ScTe (P63/mmc) was studied in r2SCAN+rVV10, where its bulk modulus B equals 71 GPa.
Within r2SCAN+rVV10, Sc2HfS5 (C2/m) is found to have a bulk modulus B of 55 GPa.
CaSnO3 (R-3) was studied in r2SCAN, where its bulk modulus B equals 138 GPa. As measured, CaSnO3 (GdFeO3-type perovskite, Pnma) has a bulk modulus of 163 GPa (isothermal, from high-pressure compression).
TlPb2Br5 (I4/mcm) was studied in r2SCAN+rVV10, where its bulk modulus B equals 25 GPa.
TlCuVO4 (Pna21) was studied in r2SCAN+U, where its bulk modulus B equals 32 GPa.
Ti2MoC2N (P-3m1) was studied in r2SCAN, where its bulk modulus B equals 301 GPa.
Within r2SCAN+rVV10, defect chalcopyrite HgIn2Se4 is found to have a bulk modulus B of 34 GPa.
Within r2SCAN, Pd2PtHgIn2 (Pmc21) is found to have a bulk modulus B of 133 GPa.
NaAlSi5 (Cmc21) was studied in r2SCAN+rVV10, where its bulk modulus B equals 75 GPa.
Ca2PtInGaAs3 (P-6m2) was studied in r2SCAN+rVV10, where its bulk modulus B equals 68 GPa.
Within r2SCAN+U, LaVO4 (P21/c) is found to have a bulk modulus B of 105 GPa. Experiment gives it a bulk modulus of 106 GPa (equation of state).
Within PBEsol, Zr4Mo3Re3Tc2 (P-6m2) is found to have a bulk modulus B of 234 GPa.